With EAM (force field), we obtain for hcp Au (remark: without LO-TO splitting) a highest zone-center phonon of 128 cm-1.

Calculations on Na<sub>5</sub>HBr<sub>3</sub>F (space group Cm) with r2SCAN (remark: without LO-TO splitting) yield a highest zone-center phonon of 722 cm-1.

Calculations on mercury telluride (HgTe) (space group P4<sub>2</sub>/mnm) (under biaxial strain of +1% in the (001) plane) with optPBE-vdW (remark: without LO-TO splitting) yield a highest zone-center phonon of 123 cm-1. In the lab, HgTe (zinc blende, F-43m) shows a highest zone-centre phonon of 116 cm⁻¹ (film, 1.5 K, resonant Raman scattering).

With HSE06, we obtain for Zr<sub>4</sub>IrCu intermetallic (space group Cmmm) (remark: without LO-TO splitting) a highest zone-center phonon of 236 cm-1.

With PBEsol, we obtain for GeSi<sub>7</sub> (space group R3m) (remark: without LO-TO splitting) a highest zone-center phonon of 500 cm-1.

Calculations on HgCuAgSiTe<sub>4</sub> (space group I-4) with PBEsol (remark: without LO-TO splitting) yield a highest zone-center phonon of 340 cm-1.

Calculations on rock-salt BeO with PBEsol+D3(BJ) (remark: without LO-TO splitting) yield a highest zone-center phonon of 207 cm-1. In the lab, BeO (bromellite, P63mc) shows a highest zone-centre phonon of 1097 cm⁻¹ (Raman).

Calculations on B<sub>6</sub>Sb<sub>5</sub>P (space group P31m) (under +4.5% shear between [11-20] and [0001]) with r2SCAN (remark: without LO-TO splitting) yield a highest zone-center phonon of 696 cm-1.

Calculations on L1₁-ordered CuPt (under biaxial strain of +4.5% in the (11-20) plane) with PBEsol (remark: without LO-TO splitting) yield a highest zone-center phonon of 191 cm-1.

With r2SCAN, we obtain for Heusler InFeCo<sub>2</sub> (remark: without LO-TO splitting) a highest zone-center phonon of 241 cm-1.

With BEEF-vdW, we obtain for Cd<sub>4</sub>S<sub>2</sub>SeTe (space group R3m) (remark: without LO-TO splitting) a highest zone-center phonon of 268 cm-1.

Calculations on scheelite-type BaMoO4 (space group I41/a) (+1.6% uniaxial strain along [100]) with r2SCAN (remark: without LO-TO splitting) yield a highest zone-center phonon of 906 cm-1. Experimentally, unstrained BaMoO4 (I41/a) has a highest zone-centre phonon of 892 cm⁻¹ (spontaneous Raman).